Simulation summary

tetragonal ZnTi2Hf in #123
functional: DFT-PBEsol
E_f: -0.09 eV atom⁻¹

cubic PdCoAs in #216
functional: PBEsol+DMFT
maximum PM-phase persistent d-shell moment: 0.324 Bohr magnetons
largest instantaneous d-electron local moment: 1.482 Bohr magnetons
quasiparticle mass enhancement: 1.499

orthorhombic Sr3SeTe2 in #71
functional: DFT-PBEsol
remark: without LO-TO splitting
maximum zone-center phonon frequency (no LO-TO splitting): 141 cm⁻¹

rhombohedral LuLaS2 in #160
functional: hybrid DFT (HSE06)
DOS near EF (about ±0.2 eV): 0.190 states/eV per atom

tetragonal Al2Co3V in #123, uniaxial [001] strain of -1.2%
functional: hybrid DFT (HSE06)
magnetization M: 0.46 μB per atom

tetragonal SnIn in #123
functional: optB88-vdW
volume: 29.3 Å³ per atom

cubic Au5Sr in #216
functional: DFT (LDA)
remark: doubtful
DOS near EF (about ±0.2 eV): 0.341 states/eV per atom

TaZr2Mn in Immm, on the lattice of TaNb2Mn
functional: DFT-PBEsol
calculated energy band gap: 0.00 eV

α-B, uniaxial [11-20] strain of +0.75%
functional: DFT-PBEsol
volume: 7.2 Å³ per atom
lab value: unstrained B (R-3m): volume = 7.32 Å³/atom (diffraction)

rhombohedral VB2 in #166, uniaxial [0001] strain of -0.8%
functional: DFT-PBEsol
volume: 8.1 Å³ per atom
lab value: unstrained VB2 (P6/mmm): volume = 7.93 Å³/atom (295 K, diffraction)

orthorhombic Pb2HfGeO8 in #35
functional: DFT (LDA)
remark: doubtful: it includes the strain energy of another functional's geometry
E_f: -2.05 eV atom⁻¹

rhombohedral AlGaAu3Sb5 in #160
functional: DFT-PBEsol
E_f: 0.08 eV atom⁻¹